InTe (indium telluride) (Pm-3m) was studied in r²SCAN (remark: doubtful), where its N(E) within ~0.2 eV of E_F equals 0.532 states/eV per atom and its mean Fermi speed equals 7.738 10⁵ m/s.
Within PBEsol, Cu2TlSe2 (copper thallium selenide) (I4/mmm) is found to have a N(E) within ~0.2 eV of E_F of 0.450 states/eV per atom, a directionally averaged bare plasma frequency of 3.327 eV, a Drude ħω_p (ab-plane component) of 3.728 eV, a Drude plasma frequency for light polarized along c of 2.325 eV, a ρ × λ (directional average) of 20.67 10⁻¹⁶ Ω m² and a product of resistivity and electron mean free path in the ab plane of 16.25 10⁻¹⁶ Ω m².
Within optB88-vdW, TaWTe4 (tantalum tungsten telluride) (P-6m2) is found to have a N(E) within ~0.2 eV of E_F of 0.510 states/eV per atom.
MgZnGeSb2 (P-6m2) (at 1 GPa) was studied in LAK, where its N(E) within ~0.2 eV of E_F equals 0.335 states/eV per atom.
IrPtGe2 (iridium platinum germanide) (Pmc21) was studied in PBEsol, where its N(E) within ~0.2 eV of E_F equals 0.167 states/eV per atom.
Within PBE, rock-salt ZrN is found to have a N(E) within ~0.2 eV of E_F of 0.342 states/eV per atom, a mean Fermi speed of 9.960 10⁵ m/s, a Hill shear modulus of 149.2 GPa, a Hill Young's modulus E_H of 373.3 GPa, an elastic tensor component C11 of 525.6 GPa and an elastic tensor component C12 of 111.9 GPa. In the lab, ZrN (Fm-3m) shows a shear modulus of 160 GPa, a Young's modulus of 510 GPa (fcc), a C11 of 471 GPa (rock salt) and a C12 of 88 GPa (295 K, neutron scattering).
RuFe2Ni (P4/mmm) (at 20 GPa) was studied in PBE, where its N(E) within ~0.2 eV of E_F equals 1.087 states/eV per atom, its DOS spin polarization near E_F equals -5.49 % and its maximum atom-resolved spin moment equals 2.136 Bohr magnetons.
Within PBEsol, ZrMoC2 (zirconium molybdenum carbide) (P4/mmm) (+0.75% biaxial strain parallel to (001)) is found to have a N(E) within ~0.2 eV of E_F of 0.424 states/eV per atom, a mean Fermi speed of 6.277 10⁵ m/s and a direction-averaged in-plane stress σ_ip (positive for tension) of 5.092 GPa.
TaWMoP3 (tantalum tungsten molybdenum phosphide) (R3) was studied in PBE, where its N(E) within ~0.2 eV of E_F equals 0.504 states/eV per atom, its directionally averaged bare plasma frequency equals 4.774 eV, its Drude ħω_p (ab-plane component) equals 4.168 eV, its Drude plasma frequency for light polarized along c equals 5.799 eV, its ρ × λ (directional average) equals 11.33 10⁻¹⁶ Ω m² and its product of resistivity and electron mean free path in the ab plane equals 13.54 10⁻¹⁶ Ω m².
the Ti-Co-Mo-Al compound TiCoMoAl (F-43m) (at the lattice parameters of TiWMoAl) was studied in revTPSS, where its N(E) within ~0.2 eV of E_F equals 0.949 states/eV per atom, its DOS spin polarization near E_F equals -8.50 % and its maximum atom-resolved spin moment equals 1.625 Bohr magnetons.
Within r2SCAN+D3(BJ)-ATM, TaVSe5 (tantalum vanadium selenide) (Pm) is found to have a N(E) within ~0.2 eV of E_F of 0.539 states/eV per atom, a DOS spin polarization near E_F of 41.72 % and a maximum atom-resolved spin moment of 1.324 Bohr magnetons.
Within r²SCAN, TiMoN2 (titanium molybdenum nitride) (P-6m2) (under 4 GPa pressure) is found to have a N(E) within ~0.2 eV of E_F of 0.546 states/eV per atom and a mean Fermi speed of 2.466 10⁵ m/s.
Within PBEsol, the Ag-Cu-Al compound AgCu2Al (F-43m) (under 1.5 GPa pressure) is found to have a N(E) within ~0.2 eV of E_F of 0.261 states/eV per atom and a mean Fermi speed of 12.53 10⁵ m/s.
InPGe (P63/mmc) was studied in PBEsol (remark: doubtful), where its N(E) within ~0.2 eV of E_F equals 0.429 states/eV per atom.
Within r2SCAN+SOC, L12 PaIr3 (-2.4% biaxial strain parallel to (001)) is found to have a N(E) within ~0.2 eV of E_F of 0.432 states/eV per atom, a mean Fermi speed of 6.329 10⁵ m/s, an E_strain of 30.13 meV/atom and a direction-averaged in-plane stress σ_ip (positive for tension) of -12.54 GPa.
Within r²SCAN, alpha-Ti (P63/mmc) is found to have a N(E) within ~0.2 eV of E_F of 0.865 states/eV per atom and a mean Fermi speed of 3.258 10⁵ m/s.